Simulation summary

- magnesium zinc cadmium oxide Mg2ZnCd3O6 (#1): PBEsol volume 13.8 Å3/atom
- Ru-Au compound RuAu3 (#221): BEEF-vdW volume 17.5 Å3/atom
- magnesium rhodium germanide Mg2Rh2Ge (#12): PBEsol volume 16.7 Å3/atom
- Li-Sc-Bi compound Li3ScBi2 (#164): HSE06 volume 20.9 Å3/atom
- titanium platinum silicide TiPtSi (#216), -0.5% (001) biaxial strain: PBEsol volume 16.5 Å3/atom
- Hf-Cu-In compound HfCuIn (#186): mBEEF volume 18.2 Å3/atom
- Sn3Ge3S2Te4 (#8): PBE0 volume 28.4 Å3/atom
- ZrTaSnS6 (P3m1), at 2 GPa: HSE06+D3(BJ) volume 19.5 Å3/atom
- KZrF5 (Immm), -1% biaxial strain in the (001) plane: LDA volume 18.2 Å3/atom; vs experiment: unstrained KZrF5 (P-1): volume 13.64 Å³/atom (293 K, diffraction)
- strontium oxide SrO2 (#63): HSE06 volume 17.5 Å3/atom; vs experiment: SrO2 (I4/mmm): volume 13.76 Å³/atom (diffraction)
- Mg2OS (Pmmn), at 2 GPa: r2SCAN volume 13.5 Å3/atom
- gold tin antimonide Au4SnSb (#99): PET-MAD-S 1.6 (machine-learned potential) volume 20.8 Å3/atom
- CuHfAs2 (R-3m): r2SCAN volume 18.7 Å3/atom
- W-Pt compound WPt5 (#189), external pressure of 1.5 GPa: HSE12s volume 14.9 Å3/atom
- Y3Ru2Ga (P4/mmm): PET-OMat-S (machine-learned potential) volume 20.9 Å3/atom
- ordered Ta0.75Nb0.25CoGe (#215), [110] axis strained uniaxially by -0.5%: MACE-MPA-0+D3(BJ) (machine-learned potential) volume 15.3 Å3/atom
- Mn-In compound MnIn (#191), [11-20] axis strained uniaxially by -1%: HSE06 volume 22.6 Å3/atom
- ordered Si0.75Ge0.25O2 (#3): r2SCAN volume 8.0 Å3/atom
- PbSnSi2Te6 (#149): LDA volume 30.0 Å3/atom
- strontium gallium oxide SrGa4O7 (#15): PBEsol volume 14.2 Å3/atom; vs experiment: volume 14.11 Å³/atom (diffraction)
- scandium rhodium telluride ScRhTe (#216): optB88-vdW volume 21.3 Å3/atom
- Zr3SSe5 (P3m1), +2% biaxial strain in the (0001) plane: r2SCAN+D3(BJ) volume 25.8 Å3/atom
- Sn4HfS6Se4 (#156): r2SCAN+D3(BJ) volume 24.1 Å3/atom
- GaLiSSe (#24): r2SCAN+SOC volume 21.6 Å3/atom
- orthorhombic InS: vdW-DF3-opt2 volume 23.6 Å3/atom; vs experiment: volume 23.29 Å³/atom (diffraction)
- calcium indium titanium oxide CaIn2TiO6 (#146), external pressure of 9 GPa: r2SCAN volume 11.8 Å3/atom
- ordered SrGe2Sb1.5As0.5 (#8): PET-OMAD-S (machine-learned potential) volume 26.4 Å3/atom
- ordered In0.8Al0.2N (#119): r2SCAN volume 14.4 Å3/atom
- Li-Ti-Ir-Sn compound LiTiIrSn (#216): r2SCAN volume 15.4 Å3/atom
- ScNbV4 (F-43m): PET-OMAD-S (machine-learned potential) volume 15.2 Å3/atom
- Zn3Cd3S5Te (#156): PBEsol volume 23.2 Å3/atom
- ZnSnAs2 (P-4m2): PBEsol volume 25.0 Å3/atom; vs experiment: ZnSnAs2 (I-42d): volume 25.04 Å³/atom (diffraction)